SrTcO3 (Pnma) was studied in r²SCAN, where its net moment equals 0.00 μB/atom. GaCrV3Se8 (R3m) was studied in r²SCAN, where its net moment equals 0.62 μB/atom. gamma-Fe2O6W was studied in r²SCAN+U, where its net moment equals 0.00 μB/atom. Within r²SCAN+U, MgV2O5 (Cmcm) is found to have a net moment of 0.00 μB/atom. GaCr3VSe8 (R3m) was studied in r²SCAN, where its net moment equals 0.77 μB/atom. O12YZr5 (P1) was studied in r²SCAN, where its net moment equals 0.06 μB/atom. Within r²SCAN+rVV10, CeCsS3Zn (Cmcm) is found to have a net moment of 0.00 μB/atom. Within r²SCAN, Ga2VZn (I-4m2) is found to have a net moment of 0.25 μB/atom. Ga4O9V2 (P-3c1) was studied in r²SCAN+U, where its net moment equals 0.00 μB/atom. Within r²SCAN+rVV10, Ba3Mn2S6 (I4/mmm) is found to have a net moment of 0.00 μB/atom. AgCu2F6 (C2/m) was studied in r²SCAN, where its net moment equals 0.33 μB/atom. Within r²SCAN, Ca2O7Ru2 (Ima2) is found to have a net moment of 0.00 μB/atom. Within r²SCAN+U, CeLiO2 (P21/c) is found to have a net moment of 0.25 μB/atom. layered double perovskite Bi2Cl12Cs4Mn was studied in r²SCAN+U+rVV10, where its net moment equals 0.00 μB/atom. Within r²SCAN, GeS4Te4V4 (F-43m) is found to have a net moment of 0.00 μB/atom. Within r²SCAN+U, HfMoO4 (I41/amd) is found to have a net moment of 0.33 μB/atom. InNi2O6Ta (R3) was studied in r²SCAN+U, where its net moment equals 0.00 μB/atom. Within r²SCAN, AuNi4Sc (F-43m) is found to have a net moment of 0.20 μB/atom. Within r²SCAN, BaGd2O5Pt (P4/mbm) is found to have a net moment of 0.00 μB/atom. La5Pt2O12 (C2/m) was studied in r²SCAN, where its net moment equals 0.05 μB/atom. CuO4U (P21/c) was studied in r²SCAN, where its net moment equals 0.00 μB/atom. In experiments on CoGaMn2 (F-43m), the saturation moment per atom is 0.5125 μB (polycrystal, 5 K, SQUID VSM magnetisation). CoGaMn2 (Imm2) was studied in r²SCAN, where its net moment equals 0.00 μB/atom. Within r²SCAN, GaO4Pt (I41md) is found to have a net moment of 0.17 μB/atom. Within r²SCAN, Ca3MnN4 (Pnma) is found to have a net moment of 0.12 μB/atom.